Simulation summary

r2SCAN+rVV10 gives Fe2CoNi3 [Cmmm] a net spin moment of 1.64 μ_B/atom. LDA gives antifluorite K2ReBr6 [Fm-3m] (remark: not the ground state) a mean atomic volume of 28.1 Å³/atom. As measured, K2ReBr6 (Fm-3m) has a volume of 31.65 Å³/atom (diffraction). M06-HF predicts that Y2CdZnAs2O2 [P-4m2] has a calculated energy gap of 5.93 eV. HLE16 predicts that TlNbOF₄ [C2, monoclinic] has a calculated smallest direct gap of 3.563 eV. PBEsol predicts that a Nb₄VMn₅(101) slab [P4/mmm, tetragonal] (8.8 Å film) has a surface energy σ of 3.41 J/m². r2SCAN gives a neutral Mo-on-W antisite in Cr₂WMoC₄ [Pmm2, orthorhombic] (32-atom cell) a N(E) within ~0.4 eV of EF of 0.279 states/eV per atom. PBEsol gives MgTl₂SiTe₄ [I4̄2m, tetragonal] (remark: without LO-TO splitting) a highest Γ-point phonon frequency of 334 cm⁻¹. PBEsol predicts that a Co-on-Mo substitution in A15 Mo₃Ge (1 in 24) (remark: doubtful) has a net magnetic moment of the simulation cell (spin only) of 0.696 μ_B. HSE03 predicts that an AgZn₂BO₄(100) slab [I4̄2m, tetragonal] (7.1 Å film) has a calculated smallest direct gap of 1.898 eV. PBEsol gives a Ba₈Ca(001) slab [I4/mmm, tetragonal] (9.4 Å film) a surface energy σ of 0.38 J/m². r2SCAN gives the (110) surface of RuNi4 [I4/m] (11.9 Å film) a vacuum work function of 4.65 eV. PET-OMat-S (machine-learned potential) predicts that a MgPbS₂(112̄0) slab [R3̄m, rhombohedral] (7.8 Å film) has a surface energy σ of 0.33 J/m². PBEsol gives a NiCuTe(001) slab [P4/nmm, tetragonal] (11.5 Å film) a N(E) within ~0.2 eV of EF of 0.652 states/eV per atom. mBEEF predicts that the (11-20) surface of CdSnS2 [P63mc] (10.2 Å film) has a valence band maximum below the vacuum level of 5.68 eV. SCAN+rVV10 gives La₂ZnVO₆ [R3̄, rhombohedral] a maximum local spin moment of 0.946 μ_B. BEEF-vdW predicts that a (10-10) film of Zr2NiZn3 (about 9 Å thick (on the ordered crystal's own axes), with Hg for the outermost Zn) has a N(E) within ~0.2 eV of EF of 0.894 states/eV per atom, a spin polarization near the Fermi level of 2.64 % and a maximum local spin moment of 0.410 μ_B.